Calculated properties

rhombohedral silver(I) nitrate (AgNO₃) (R3̄c, no. 167)
functional: r²SCAN+rVV10
density: 4.46 g/cm³
cohesive energy: 3.63 eV/atom
expt.: AgNO3 (Pbca): density = 4.4 g/cm³ (298 K)

Ac2MgTe7 (Cmmm)
functional: r²SCAN+rVV10
volume: 33 Å³ per atom

Li2CdGeS4 (Pmn21)
functional: r²SCAN+rVV10
volume: 21 Å³ per atom
expt.: volume = 21.10 Å³/atom (296 K, diffraction)

Sr2Sb2O2Se3 (C2/m)
functional: r²SCAN+rVV10
volume: 23 Å³ per atom
expt.: Sr2Sb2O2Se3 (P21/c): volume = 24.05 Å³/atom (295 K, diffraction)

CaMgCd4 (F-43m), wavelength: 300, thickness: 10
functional: PBEsol
least plasma energy over polarisations: 5.87 eV
reflectance at 300 nm: 61 %
plasmonic quality −ε1/ε2 at 300 nm: 1.24
lightness L*: 93
redness a*: -1
yellowness b*: 1

orthorhombic SmCoGe₂ (Cmcm, no. 63)
functional: r²SCAN, harmonic
lowest optical phonon at Γ (negative if imaginary) by r2SCAN: 51 cm⁻¹
highest phonon at Γ without the LO shift by r2SCAN: 308 cm⁻¹
lowest phonon among the waves that double the cell (negative if imaginary) by r2SCAN: 37 cm⁻¹
most imaginary phonon (negative, or 0 if there is none) by r2SCAN: 0 cm⁻¹
top of the phonon spectrum by r2SCAN: 308 cm⁻¹
mean phonon frequency by r2SCAN: 160 cm⁻¹

tetragonal BaCd₂GeSi (I4mm, no. 107)
functional: r²SCAN
energy of formation: -0.4 eV per atom

orthorhombic K₂PdAs (Cmcm, no. 63)
functional: r²SCAN+rVV10
density: 3.97 g/cm³
energy above competing phases: -13 meV/atom
cohesive energy: 2.82 eV/atom
states at Fermi level: 0.35 per eV per atom

monoclinic HgZnI₄ (C2/c, no. 15)
functional: HSE06
calculated least direct gap: 2.54 eV
calculated band gap with spin-orbit coupling: 2.21 eV

monoclinic Ag₂Cd₅In₄Se₁₂ (P2₁, no. 4)
functional: r²SCAN+rVV10
volume: 29 Å³ per atom

orthorhombic ZrOF₂·3H₂O (Cmcm, no. 63)
functional: r²SCAN+rVV10
calculated band gap: 5.1 eV

Be3WN4 (I-42m)
functional: DD-r²SCANH with spin-orbit coupling
calculated band gap: 4.7 eV

cubic La₄Pt₃ (I4̄3d, no. 220)
functional: PET-MAD, harmonic, on a structure that the potential relaxed and DFT didn't
lowest optical phonon at Γ (negative if imaginary) by a learned potential: 26 cm⁻¹
highest phonon at Γ without the LO shift by a learned potential: 125 cm⁻¹
lowest phonon among the waves that double the cell (negative if imaginary) by a learned potential: 8 cm⁻¹
most imaginary phonon (negative, or 0 if there is none) by a learned potential: 0 cm⁻¹
top of the phonon spectrum by a learned potential: 127 cm⁻¹
mean phonon frequency by a learned potential: 69 cm⁻¹

monoclinic LuTi₂O₅Cl (Cm, no. 8), window: 120 400
functional: r²SCAN
strongest Raman line between 120 and 400 cm⁻¹: 147 cm⁻¹
scattering efficiency of the strongest Raman line between 120 and 400 cm⁻¹: 1147.1 10⁻⁹ per cm and steradian
scattering efficiency of all the Raman lines between 120 and 400 cm⁻¹, longitudinal ones aside: 2308.9 10⁻⁹ per cm and steradian
share of the strongest Raman line between 120 and 400 cm⁻¹ in the area of all above 50 cm⁻¹, longitudinal ones aside: 35 %
highest vibration at Γ, without the longitudinal shift: 736 cm⁻¹

tetragonal ZrAsTe (P4/nmm, no. 129)
functional: r²SCAN
resistivity at 300 K: 21 μΩ cm

monoclinic LaB₂C₄ (Pm, no. 6)
functional: r²SCAN
calculated band gap: 0.0 eV

cubic CaMgAg₂ (Fm3̄m, no. 225)
functional: PBEsol
calculated band gap: 0.0 eV

trigonal CeGaSbO₆ (P312, no. 149)
functional: r²SCAN
density: 6.31 g/cm³
energy above competing phases: 46 meV/atom
cohesive energy: 5.33 eV/atom

cubic Ag₃AuS₂ (I4₁32, no. 214)
functional: r²SCAN
static permittivity: 21

monoclinic TlFeS₂ (C2/m, no. 12)
functional: r²SCAN+rVV10
largest atomic moment: 3.14 μB
magnetisation: 0.00 T
lead of parallel spins over the best other order: -554 meV per magnetic atom
expt.: ordered moment = 1.85 μB (for Fe)

triclinic Na₃Li₂Ge₂S₅ (P1̄, no. 2)
functional: r²SCAN
volume: 21 Å³ per atom

tetragonal Li₁₀Sc₃TeI₁₇ (I4̄c2, no. 120)
functional: r²SCAN
net moment: 0.0 μB per atom

tetragonal KIr₂P₂ (I4/mmm, no. 139)
functional: phonons alone in r²SCAN, at 300 K
mean free path of electrons at 300 K in r2SCAN: 12.3 nm

cubic CaPtBi (F4̄3m, no. 216)
functional: r²SCAN+rVV10
net moment: 0.0 μB per atom